PET-OMat-S (machine-learned potential) gives La3FeAl2O9 (P4/mmm) (-3.6% (001) biaxial strain) an energy relative to the unstrained cell of 36.59 meV/atom and a mean in-plane stress, positive in tension of -15.89 GPa.
revPBE predicts that ordered W0.5Mo0.5O3 (Amm2) (-2% (001) biaxial strain) has an energy relative to the unstrained cell of 9.390 meV/atom and a mean in-plane stress, positive in tension of -5.027 GPa.
DFT-PBE gives ordered Sn0.5Si0.5P (P3m1) a hole mass (harmonic mean over directions) of 0.409 m_e, an elastic constant C11 of 99.17 GPa, an elastic constant C12 of 24.60 GPa, an elastic constant C13 of 0.67 GPa and an elastic constant C33 of 4.52 GPa.
DFT-HSE06 gives a 2D slab of Sn3S4Se2 a calculated band gap of 1.78 eV.
DFT-PBEsol predicts that Ca2NH (P-3m1) (-1% axial strain in the [0001] direction) has a volume of 15.6 Å³/atom. In experiments on unstrained Ca2NH (Fd-3m), the volume is 16.28 Å³/atom (293 K, diffraction).
DFT-r2SCAN gives C54 TiSi2 (Fddd) (at 7.5 GPa) a density of states within about 0.2 eV of the Fermi level of 0.329 states/eV per atom.
DFT-PBEsol gives AlBN2 (P3m1) (-1.6% biaxial strain in the (0001) plane) a volume of 8.0 Å³/atom.
PBE+D3(BJ) gives LiSbO2 (R-3m) a lowest optical phonon at the zone centre (negative if imaginary) of -160.4 cm⁻¹.